Computed values

When tetragonal Ga₂V₆C(101) (#139) (thickness t = 13.2 Å) is calculated with PBEsol, the mean density of states in a window of roughly ±0.2 eV centred on E_F is 0.829 states/eV per atom. When Cd2SnO4 (Pbam) is calculated with MS1, the calculated width of the largest electronic gap close to E_F is 0.919 eV and the calculated electronic gap between occupied and empty levels is 0.919 eV. When FeCoPt2 (Cm) is calculated with EAM (force field) (remark: without LO-TO splitting), the highest-frequency Γ mode without LO–TO splitting is 255 1/cm. We ran HSE06 on the (101) surface of TiNb4Mo5 (P4/mmm) (12.5 Å film) (remark: doubtful: it includes the strain energy of another functional's geometry) and found that its surface formation energy is 2.94 J/m^2. We ran HSE06 on hexagonal VCaB₄ (#191) and found that its calculated energy gap is 0.00 eV. We ran r²SCAN+D3(BJ) on a neutral Se-on-S antisite (site 2 of 2) in Mo2S2SeTe (P-6m2) (36-atom cell) and found that its mean radial shift ⟨Δr⟩ of the defect's first neighbours (negative if inward) is 0.044 Å and its maximum change in position of a host atom is 0.048 Å. We ran rVV10 on an atomically thin sheet of rhombohedral cadmium(II) iodide (#166) (1 ML) and found that its energy of cleavage is 0.27 J/m^2. We ran HSE06 on the neutral V_{Cu} defect in rhombohedral CuCo₃Nb₂ (#166) (calculated in a cell of 24 atoms) (remark: doubtful: the cells may be in different spin or electronic states, so their differences needn't come from the stated change) and found that its mean density of states in a window of roughly ±0.4 eV centred on E_F is 0.502 states/eV per atom and its cell spin magnetic moment is 28.74 Bohr magnetons. When cubic AlScYMg(110) (#216) (thickness t = 10.0 Å) is calculated with PBEsol, the work function Φ is 3.91 eV. We ran HSE06 on trigonal Nb₃ZrCN₃(112̄0) (#156) (thickness t = 6.1 Å) (remark: doubtful: it includes the strain energy of another functional's geometry) and found that its surface formation energy is 2.77 J/m^2. When the Ge_{Mo} defect in A15 SnMo₃ (1 in every 24 substituted) is calculated with r2SCAN, the substitutional energy is 1.58 eV. We ran EV93 on the Ga_{Si} defect in orthorhombic dimagnesium silicate (#70) (1 in every 4 substituted) and found that its cell spin magnetic moment is 0.999 Bohr magnetons and its maximum atom-resolved spin moment is 0.115 Bohr magnetons. When Cu substituting for Rh in NbRh3 (Pm-3m) (16.7% Cu) is calculated with HISS, the mean density of states in a window of roughly ±0.4 eV centred on E_F is 0.325 states/eV per atom. We ran PBEsol+DMFT on tetragonal V₈N (#136) and found that its maximum long-time d-shell magnetic moment in the paramagnetic phase is 0.237 Bohr magnetons, its maximum short-time (τ = 0) d-shell moment is 1.910 Bohr magnetons and its effective mass enhancement is 1.346. We ran LDA on the Ta_{Y} defect in monoclinic Pt₂ScY (#11) (1 in every 8 substituted) (remark: doubtful: it includes the strain energy of another functional's geometry) and found that its substitutional energy is 1.83 eV. We ran mBEEF on the Ge_{Ga} defect in rhombohedral GaIr₃Y₂ (#166) (1 in every 4 substituted) (remark: doubtful: it includes the strain energy of another functional's geometry) and found that its substitutional energy is -0.02 eV. We ran r2SCAN on rhombohedral copper indium ditelluride (#160) and found that its a is 4.394 Å and its c-axis lattice parameter is 21.73 Å. We ran mBEEF on tetragonal vanadium(II) oxide(001) (#129) (thickness t = 4.5 Å) (remark: doubtful) and found that its work function Φ is 3.46 eV. We ran PBEsol on the In_{V} defect in tetragonal VRb₂Cl₅Br (#107) (1 in every 4 substituted) and found that its mean density of states in a window of roughly ±0.4 eV centred on E_F is 0.354 states/eV per atom, its spin polarization P close to the Fermi level is 88.37 %, its cell spin magnetic moment is 2 Bohr magnetons and its maximum atom-resolved spin moment is 0.707 Bohr magnetons. When the (110) surface of FeNi5 (Pmmm) (4.0 Å film) is calculated with PBEsol, the net spin moment is 0.99 μB/atom. We ran PBEsol on Cu5Sn (F-43m) and found that its mean density of states in a window of roughly ±0.4 eV centred on E_F is 0.386 states/eV per atom. When the In_{Ca} defect in orthorhombic C2A (#46) (1 in every 8 substituted) is calculated with r2SCAN, the calculated width of the largest electronic gap close to E_F is 2.058 eV and the calculated electronic gap between occupied and empty levels is 0.497 eV. We ran PBEsol on SrNi2Ge (R-3m) and found that its formation energy per atom is -0.43 eV atom⁻¹. As measured, MgTeMoO6 (P21212) has a volume of 13.12 Å³/atom (296 K, diffraction). We ran rVV10 on orthorhombic MgTeMoO₆ (#18) and found that its V/N is 13.4 Å^3/atom.